DFT results

Crystal & Space group & Case & experiment & Method & Remark & CBM effective mass [m_0] \\
\hline
Ag6Cd2HgSn3S6Se6 & P1 & - & - & r²SCAN & doubtful: the gap is so narrow that the bands may be inverted & 0.06 \\
CuInS2 & Pna21 & - & CuInS2 (I-42d): electron mass 0.16 m_e & r²SCAN+D3(BJ) & - & 0.09 \\
Li3Al2GaO6 & Cm & - & - & r²SCAN+D3(BJ) & - & 0.41 \\
SnZnS2 & Cm & 2D sheet, 1L & - & r²SCAN+D3(BJ)-ATM+SOC & - & 0.35 \\
Sr2Te3Se3 & Cm & - & - & r²SCAN & - & 0.64 \\
Sb6S4Se2Te3 & Cm & 2D sheet, 1L & - & HSE12s & - & 0.14 \\
KRb3Na2Ir2Br12 & Cm & - & - & r²SCAN & doubtful & 0.95 \\
Hf2Ni2AlAs & I-42d & - & - & GGA-PBEsol & doubtful & 0.47 \\
Rb3K2CuAs2 & R-3m & - & - & HISS & - & 0.21 \\
palmierite-type K2PbMo2O8 & - & - & - & GGA-PBEsol & doubtful & 1.46 \\
BaScAuTe3 & P21/m & - & - & HSEsol & - & 0.41 \\
Nb4CoIr3Pb4 & P-43m & - & - & MS2 & - & 0.29 \\